Computed values

optB86b-vdW predicts that MgCr2O4 (Cmcm) has a lattice constant a of 2.807 Å, a lattice constant b of 9.554 Å and a lattice constant c of 9.708 Å. In the lab, it shows a = 2.851, b = 9.489, c = 9.679 Å (powder, X-ray diffraction, on the paper's own axes).
vdW-DF-cx gives o-terbium manganite a lattice constant a of 5.828 Å, a lattice constant b of 7.330 Å and a lattice constant c of 5.219 Å. Experiment gives it a = 5.302, b = 5.856, c = 7.4 Å (orthorhombic distorted perovskite, 300 K, Pbnm setting, powder neutron diffraction, on the paper's own axes).